{"formula": "beryllium zinc telluride (Be2Zn3Te5)", "sg": "R3m, rhombohedral", "xc": "DFT-PBEsol", "heat of formation [eV atom⁻¹]": -0.35}
{"formula": "WCu4 intermetallic", "sg": "I4/m, tetragonal", "xc": "DFT-r2SCAN", "average DOS within approximately ±0.2 eV of the Fermi level [states/eV per atom]": 0.643, "Voigt–Reuss–Hill shear modulus [GPa]": 35.95, "Hill-averaged Young's modulus [GPa]": 101.6, "C11 [GPa]": 260.6, "C12 [GPa]": 166.8, "C13 [GPa]": 160.6}
{"formula": "molybdenum tin carbide (MoSn4C5)", "sg": "P3m1, trigonal", "xc": "r2SCAN+rVV10", "heat of formation [eV atom⁻¹]": 0.74}
{"formula": "barium scandium oxide (Ba2Sc2O5)", "sg": "P4/mmm, tetragonal", "xc": "MN12-SX", "calculated smallest direct gap [eV]": 2.539}
{"formula": "Zn6Sn intermetallic", "sg": "R-3m, rhombohedral", "case": "on the lattice of Ag6Sn", "xc": "DFT-r2SCAN", "average DOS within approximately ±0.2 eV of the Fermi level [states/eV per atom]": 0.357}
{"formula": "Zr4Ir2Co intermetallic", "sg": "R-3m, rhombohedral", "case": "at 16 GPa", "xc": "DFT-r2SCAN", "calculated electronic band gap [eV]": 0.00}
{"formula": "HfMnCoSn", "sg": "F-43m", "xc": "DFT (LDA)", "heat of formation [eV atom⁻¹]": -0.28}
{"formula": "ScWMo4 intermetallic", "sg": "C2/m, monoclinic", "case": "+1% uniaxial strain along [001]", "xc": "DFT-r2SCAN", "average volume per atom [Å³ per atom]": 16.4}
{"formula": "Co2Rh3Al4 intermetallic", "sg": "Pmmm, orthorhombic", "xc": "DFT-PBEsol", "net spin moment [μB per atom]": 0.41}
{"formula": "scandium zirconium manganese antimonide (Sc3Zr3MnSb2)", "sg": "P-62m, hexagonal", "xc": "DFT-PBEsol", "average volume per atom [Å³ per atom]": 21.1}
{"formula": "CsKNa2Mg4Bi4", "sg": "I4mm, tetragonal", "xc": "DFT-PBEsol", "heat of formation [eV atom⁻¹]": -0.44}
{"formula": "NiAgGa4 intermetallic", "sg": "P4/mmm, tetragonal", "case": "-3% uniaxial strain along [001]", "xc": "BEEF-vdW", "average DOS within approximately ±0.2 eV of the Fermi level [states/eV per atom]": 0.396, "σ (uniaxial, tension positive) [GPa]": -1.294}
{"formula": "LaRhNiSnSb", "sg": "P4/nmm, tetragonal", "case": "-2% biaxial strain in the (100) plane", "xc": "BEEF-vdW", "average DOS within approximately ±0.2 eV of the Fermi level [states/eV per atom]": 0.710, "total energy per atom referenced to zero strain [meV/atom]": 9.873, "average of the two in-plane principal stresses (tension taken as positive) [GPa]": -3.789}
{"formula": "lithium uranium oxide (Li2UO4)", "sg": "I4/mmm, tetragonal", "xc": "DFT-r2SCAN", "heat of formation [eV atom⁻¹]": -2.70, "observed": "Li2UO4 (Pnma): formation enthalpy -1970 kJ/mol (298.15 K, solution calorimetry)"}
{"formula": "KTlGe2H6", "sg": "Pm", "xc": "DFT-HSE06", "average volume per atom [Å³ per atom]": 17.9}
{"formula": "Cd4S2SeTe", "sg": "I-42m, tetragonal", "xc": "PET-MAD-S 1.6+D3(BJ) (machine-learned potential)", "heat of formation [eV atom⁻¹]": -0.73}